rhombohedral gallium monotelluride (GaTe) (space group R3m, no. 160) by HSE06@PBE => theoretical smallest direct gap 0.888 eV; vs experiment: GaTe (P63/mmc): smallest direct gap = 1.45 eV (film, optical transmission)
Sr2Pd2In (space group C2/c), +1.6% uniaxial strain along [001] by r2SCAN => longest distance from Sr to its first shell of neighbours 3.891 Å
tetragonal SrPbTi2O6 (space group P4/mmm, no. 123), -2.4% biaxial strain in the (001) plane by PBE => energy relative to the unstrained cell 15.67 meV/atom, mean in-plane stress, positive in tension -8.887 GPa
cubic CaIn (space group Pm-3m, no. 221), -2% uniaxial strain along [111] by PBE => density of states within about 0.2 eV of the Fermi level 0.494 states/eV per atom, mean Fermi velocity 8.758 10⁵ m/s, energy relative to the unstrained cell 2.971 meV/atom, uniaxial stress, positive in tension -1.688 GPa
orthorhombic Pb2Si3C2Ge3 (space group Imm2, no. 44), on the lattice of Sn2Si3C2Ge3 by PBE => mean distance to the nearest neighbour 2.182 Å, mean distance from the Pb site to its first shell of neighbours 2.602 Å
tetragonal GeSc2Se2Te2 (space group I-4m2, no. 119), -1.6% biaxial strain in the (001) plane by SevenNet-l3i5 (machine-learned potential) => volume 25.9 Å³ per atom
TiMoN2 (space group P63/mmc) by PBE => volume 9.9 Å³ per atom
tetragonal ScBa2NbO6 (space group P4/mmm, no. 123), +1.6% biaxial strain in the (001) plane, other dimensions held by PBE => energy relative to the unstrained cell 7.883 meV/atom, mean in-plane stress, positive in tension 5.296 GPa
tetragonal LiYO2 (space group I41/amd, no. 141), on the lattice of LiInO2 by HSE06@PBE => theoretical band gap 5.94 eV
alpha-tin(II) oxide by SevenNet-0 (machine-learned potential) (remark: doubtful: it includes the strain energy of another functional's geometry) => energy relative to the Cmc21 structure -109.0 meV/atom
monoclinic CaMgCd2Cl8 (space group P2/m, no. 10), +1.12% shear strain between [010] and [100] by optB88-vdW => electron effective mass 0.45 electron masses
rhombohedral Mg5Zn3O8 (space group R3m, no. 160), -2.25% biaxial strain in the (0001) plane, other dimensions held by PBE+D3 => theoretical band gap 2.79 eV
trigonal VSi3C4 (space group P3m1, no. 156) by LDA => magnetic moment 0.04 μB per atom
rhombohedral Na2HCl (space group R-3m, no. 166) by PBEsol => static dielectric constant 8.9
monoclinic InGaAl2N4 (space group Cm, no. 8), +2% biaxial strain in the (001) plane, other dimensions held by PBEsol => theoretical band gap 1.54 eV
β-silver monoiodide by HSE06+D3(BJ) => theoretical smallest direct gap 2.536 eV; vs experiment: band gap = 2.8 eV (wurtzite, 300 K)